Crystal & Symmetry & Theory & Average volume per atom [Å3/atom] & experiment \\
\hline
Cs2 F6 Fe1 V1 & C2, #5 & r²SCAN+U & 18.5 & - \\
Ga1 Mo4 Se4 Te4 & F-43m, #216 & DFT-PBE & 24.0 & volume = 23.03 Å³/atom (diffraction) \\
Na2 O6 Sn1 Te1 & R3, #146 & DFT-PBE & 13.7 & Na2 O6 Sn1 Te1 (P21/c): volume = 11.35 Å³/atom (diffraction) \\
alpha-strontium aluminate & - & PBE0 & 13.7 & volume = 13.71 Å³/atom (diffraction) \\
Hg2 Pd2 S1 Se3 & P1, #1 & vdW-DF-cx & 22.1 & - \\
Sr4Ag2C6Se5 & P-1 & r²SCAN+rVV10 & 20.6 & - \\
Hf3Zr2RuSn3 & P63/mcm & DFT (r2SCAN) & 21.2 & - \\
Au4 Li1 Rb1 & Cmmm, #65 & DFT (r2SCAN) & 21.4 & - \\
Nb2 S1 W7 & P4/nmm, #129 & r²SCAN+rVV10 & 16.1 & - \\
Cu1 Na2 Rb1 Se2 & I4/mmm, #139 & r²SCAN+rVV10 & 29.6 & - \\
As1 Mn2 P1 & P-6m2, #187 & DFT (r2SCAN) & 15.6 & - \\
Pt1 Si3 Th2 & P6/mmm, #191 & DFT (r2SCAN) & 21.0 & - \\
Li1 N1 Sr1 & P4_2/mmc, #131 & DFT (r2SCAN) & 18.0 & - \\
sodium manganese trifluoride & P1, #1 & hybrid DFT (HSE06) & 13.4 & NaMnF3 (Pnma): volume = 12.76 Å³/atom (diffraction) \\
YThB4 & P6/mmm & DFT (r2SCAN) & 12.8 & - \\
Ir1 S3 Sc1 & Pnma, #62 & r²SCAN+rVV10 & 17.1 & - \\
Ag2 O4 P1 Tl1 & I-42m, #121 & hybrid DFT (HSE06) & 15.3 & - \\
LiBi2SbO6 & R3 & r²SCAN+rVV10 & 12.9 & - \\
CuCdBS3 & Cc & HSEsol & 16.7 & - \\
Cd1 Cr1 F6 & R-3, #148 & r²SCAN+U & 13.3 & volume = 13.42 Å³/atom (diffraction) \\
BeZrN2 & Pnma & DFT (r2SCAN) & 9.4 & - \\
RbCaSb & P4/nmm & r²SCANh & 41.1 & - \\
Au2 Ca1 Sn2 & P4/nmm, #129 & DFT (r2SCAN) & 24.3 & - \\
La1 Zn8 Zr4 & P6/mmm, #191 & DFT (r2SCAN) & 18.3 & - \\